Computed values

Compound & Space group & System & Functional & Remark & Result & measured \\
\hline
Cs3AgTe & P63/m & - & optB88-vdW & doubtful: it includes the strain energy of another functional's geometry & heat of formation -0.69 eV per atom & - \\
ZnIn$_{2}$SnSb$_{4}$ & I-42m, no. 121 & - & PET-OMat-S (machine-learned potential) & - & bulk modulus 37 GPa & - \\
CrIr$_{2}$Zn & Cmmm, no. 65 & - & MACE-MPA-0 (machine-learned potential) & - & frequency of the highest optical mode at Γ in the computed cell 280.0 1/cm & - \\
ScVO$_{4}$ (scandium vanadate) & P2/c, no. 13 & -1.6% [010] uniaxial strain & DFT-PBEsol & - & frequency of the lowest Γ-point optical mode (negative values denote imaginary frequencies) 125.5 1/cm; average high-frequency dielectric constant 6.769; static refractive index n(0) averaged over directions 2.602 & - \\
L12 Pd$_{3}$Cu & - & - & MACE-MPA-0 (machine-learned potential) & - & frequency of the lowest Γ-point optical mode (negative values denote imaginary frequencies) 132.1 1/cm & - \\
BaMgAu & P4/nmm, no. 129 & - & WC & doubtful: it relaxed to a cell whose proportions differ from the given one's by over 8%; without LO-TO splitting & ω$_{max}$(Γ) 252 1/cm & - \\
Ca4PAsBr2 & P2/m & - & DFT-r2SCAN & without LO-TO splitting & ω$_{max}$(Γ) 277 1/cm & - \\
NiGe (nickel germanide) & P4/nmm, no. 129 & -1.5% (110) biaxial strain & SCAN+rVV10 & - & N(E) within ~0.2 eV of E$_{F}$ 0.291 states/eV per atom; ⟨v$_{F}$⟩ 6.204 10⁵ m/s; strain energy per atom 7.397 meV per atom; average of the two in-plane principal stresses (tension taken as positive) -6.778 GPa & - \\
NbTiPtSe6 & P3m1 & - & r2SCAN+D3(BJ) & - & computed band gap 0.00 eV & - \\
A15 trivanadium silicide & Pm-3n, no. 223 & -3% [110] uniaxial strain & DFT-HSE06 & - & mean atomic volume 12.6 Å^3/atom & unstrained V3Si (Pm-3n): volume 13.03 Å³/atom (diffraction) \\
FeAu$_{3}$ & I4/mmm, no. 139 & - & DFT-PBEsol & - & frequency of the lowest Γ-point optical mode (negative values denote imaginary frequencies) 94.82 1/cm & - \\
magnesite (magnesium carbonate) & - & +1.5% (0001) biaxial strain & DFT-PBEsol & - & frequency of the lowest Γ-point optical mode (negative values denote imaginary frequencies) 211.0 1/cm; lattice thermal conductivity (κ$_{xx}$ + κ$_{yy}$ + κ$_{zz}$)/3 at 300 K 14.27 W/m-K; lattice thermal conductivity perpendicular to the c axis at 300 K 14.62 W/m-K; κ$_{L}$ along the c axis at 300 K 13.57 W/m-K; Tr(κ$_{L}$)/3 at 300 K with zero isotopic mass variance 14.64 W/m-K & unstrained MgCO3 (magnesite, R-3c): thermal conductivity 5.83 W/(m K) (polycrystal, 298 K), thermal conductivity 5.82 W/(m K) (298 K, natural) \\
ZnO$_{2}$ (zinc peroxide) & Pa-3, no. 205 & - & DFT-PBEsol & - & mean atomic volume 9.7 Å^3/atom & - \\
Mg$_{3}$Rh$_{4}$Al & P4/mmm, no. 123 & - & PET-OMat-S (machine-learned potential) & - & G$_{VRH}$ 68.20 GPa; E$_{Hill}$ 173.3 GPa; second-order elastic constant C$_{11}$ 211.7 GPa; second-order elastic constant C$_{12}$ 86.65 GPa; second-order elastic constant C$_{13}$ 89.95 GPa; second-order elastic constant C$_{33}$ 180.3 GPa & - \\
Cd$_{2}$CuInS$_{4}$ & I-42m, no. 121 & - & PET-MAD-S 1.6 (machine-learned potential) & - & mean atomic volume 23.2 Å^3/atom & - \\
La$_{3}$FeSn & P4mm, no. 99 & - & DFT-HSE06 & - & bulk modulus 48 GPa & - \\